compound & space group & case & functional & remark & result & observed \\
\hline
CuGa2Te4 & P-42m & - & LDA & - & density of states within about 0.2 eV of the Fermi energy 0.475 states/eV per atom; relative energy vs. the Fmm2 polymorph 6.79 meV/atom; Voigt–Reuss–Hill shear modulus 16.50 GPa; VRH Young's modulus 43.85 GPa; isotropic Poisson ratio (VRH) 0.329; isotropic aggregate VP 3.281 km/s & - \\
AlBPSb & Pm & (001)-plane biaxial strain: -1% & r²SCAN & doubtful: the k-mesh, or the interpolation on it, may be too coarse & density of states within about 0.2 eV of the Fermi energy 0.111 states/eV per atom & - \\
TiNb3Ga4 intermetallic & Pmm2 & - & PBEsol & - & density of states within about 0.2 eV of the Fermi energy 0.403 states/eV per atom & - \\
Ti3Co2RuSi3 & Cm & - & PBEsol & - & density of states within about 0.2 eV of the Fermi energy 0.712 states/eV per atom & - \\
Fe2Co3Cu3 intermetallic & P-4m2 & - & LDA & - & density of states within about 0.2 eV of the Fermi energy 0.726 states/eV per atom; spin polarisation in the vicinity of the Fermi level -50.78 %; highest spin magnetic moment among all atomic sites 2.489 μB & - \\
Au2NbSe (gold niobium selenide) & R-3m & - & HISS & - & density of states within about 0.2 eV of the Fermi energy 0.395 states/eV per atom; mean Fermi speed 4.597 10⁵ m/s & - \\
WN & P63/mmc & on the lattice of NbN & r²SCAN & - & density of states within about 0.2 eV of the Fermi energy 0.484 states/eV per atom & - \\
Ba2BiVN4 (barium bismuth vanadium nitride) & P4mm & - & rev-vdW-DF2 & - & density of states within about 0.2 eV of the Fermi energy 0.160 states/eV per atom & - \\
Mg2Pt4B & Cmmm & -3% biaxial strain in the (001) plane, other dimensions held & r2SCAN+SOC & - & density of states within about 0.2 eV of the Fermi energy 0.274 states/eV per atom & - \\
Pt5AgSe (platinum silver selenide) & P4/mmm & - & WC+SOC & - & density of states within about 0.2 eV of the Fermi energy 0.614 states/eV per atom & - \\
Hf2VS2Se4 & P-3m1 & - & r2SCAN+D3(BJ)+SOC & - & density of states within about 0.2 eV of the Fermi energy 0.240 states/eV per atom; highest spin magnetic moment among all atomic sites 1.441 μB; magnitude of the largest atomic orbital magnetic moment 0.035 μB & - \\
ScPt5In2 & I4/mmm & +1.5% biaxial strain in the (001) plane & r2SCAN-L & - & density of states within about 0.2 eV of the Fermi energy 0.271 states/eV per atom & - \\
AsSiTe2Ti2 & P-4m2 & - & rVV10 & - & density of states within about 0.2 eV of the Fermi energy 0.370 states/eV per atom; Voigt–Reuss–Hill shear modulus 30.62 GPa; VRH Young's modulus 76.19 GPa; elastic stiffness constant C11 150.1 GPa; elastic stiffness constant C12 43.39 GPa; elastic stiffness constant C13 21.53 GPa & - \\
CdNbPt2 & P4/mmm & - & PBEsol & - & density of states within about 0.2 eV of the Fermi energy 0.408 states/eV per atom; mean Fermi speed 6.261 10⁵ m/s & - \\
hexagonal ZrO & P-62m & at 5 GPa & LDA & - & density of states within about 0.2 eV of the Fermi energy 0.052 states/eV per atom & - \\
AsCdI & P21/m & (001)-plane biaxial strain: -1.5% & rev-vdW-DF2 & - & density of states within about 0.2 eV of the Fermi energy 0.184 states/eV per atom & - \\
TiCo3Ni2 intermetallic & Amm2 & - & PBEsol & - & density of states within about 0.2 eV of the Fermi energy 1.159 states/eV per atom; spin polarisation in the vicinity of the Fermi level -43.50 %; highest spin magnetic moment among all atomic sites 1.306 μB & - \\
Ru3Mo3Ni2 intermetallic & P4mm & - & MS0 & - & density of states within about 0.2 eV of the Fermi energy 0.682 states/eV per atom & - \\
NiAg8 intermetallic & I4/mmm & - & vdW-DF-cx & - & density of states within about 0.2 eV of the Fermi energy 0.344 states/eV per atom & - \\
Ta2W3Ni intermetallic & C2 & at a pressure of 8 GPa & r²SCAN & - & density of states within about 0.2 eV of the Fermi energy 0.861 states/eV per atom & - \\
NiAu3In intermetallic & I4mm & at a pressure of 5 GPa & PBEsol & - & density of states within about 0.2 eV of the Fermi energy 0.499 states/eV per atom & - \\
FeGe2 & I4/mcm & +1.5% uniaxial strain along [001] & WC & - & density of states within about 0.2 eV of the Fermi energy 0.499 states/eV per atom; spin polarisation in the vicinity of the Fermi level -14.18 %; highest spin magnetic moment among all atomic sites 1.304 μB & unstrained FeGe2 (I4/mcm): ordered moment 1 μB (for Fe, 4.2 K, approximate) \\
Pd2Cu2Ag3 intermetallic & Cm & - & vdW-DF3-opt1 & - & density of states within about 0.2 eV of the Fermi energy 0.295 states/eV per atom & - \\
FePt intermetallic & Pm-3m & - & r²SCAN & not the ground state & density of states within about 0.2 eV of the Fermi energy 1.108 states/eV per atom; mean Fermi speed 3.708 10⁵ m/s; spin polarisation in the vicinity of the Fermi level -72.59 %; highest spin magnetic moment among all atomic sites 3.290 μB; relative energy vs. the P4/mmm polymorph 158.7 meV/atom & FePt (P4/mmm): ordered moment 2.8 μB (for Fe) \\
Sc4In3S (scandium indium sulfide) & Cmmm & - & r²SCAN & - & density of states within about 0.2 eV of the Fermi energy 0.549 states/eV per atom & - \\
VCu3 intermetallic & P63/mmc & - & r²SCAN & not the ground state & density of states within about 0.2 eV of the Fermi energy 0.868 states/eV per atom; spin polarisation in the vicinity of the Fermi level 45.16 %; Voigt–Reuss–Hill shear modulus 49.66 GPa; VRH Young's modulus 132.8 GPa; elastic stiffness constant C11 212.3 GPa; elastic stiffness constant C12 133.7 GPa & - \\
LaIrPb2 & Cmcm & - & TM & - & density of states within about 0.2 eV of the Fermi energy 0.552 states/eV per atom & - \\
Pt2ZnAl2 & P-3m1 & at 8 GPa & r²SCAN & - & density of states within about 0.2 eV of the Fermi energy 0.281 states/eV per atom; Voigt–Reuss–Hill shear modulus 67.07 GPa; VRH Young's modulus 180.8 GPa; elastic stiffness constant C11 276.7 GPa; elastic stiffness constant C12 155.0 GPa; elastic stiffness constant C13 152.1 GPa & - \\
Sc2CuGe3 (scandium copper germanide) & P-6m2 & - & r²SCAN & - & density of states within about 0.2 eV of the Fermi energy 0.405 states/eV per atom & - \\
YZrGe (yttrium zirconium germanide) & I4/mmm & - & PBEsol & - & density of states within about 0.2 eV of the Fermi energy 1.096 states/eV per atom & - \\
ZnTe (zinc telluride) & P63/mmc & starting from the NiAs-type structure & LDA & - & density of states within about 0.2 eV of the Fermi energy 0.288 states/eV per atom; mean Fermi speed 5.945 10⁵ m/s; relative energy vs. the P63/mmc polymorph 35.13 meV/atom & - \\
KPdF3 (potassium palladium fluoride) & Pm-3m & - & PBEsol & - & density of states within about 0.2 eV of the Fermi energy 0.259 states/eV per atom & - \\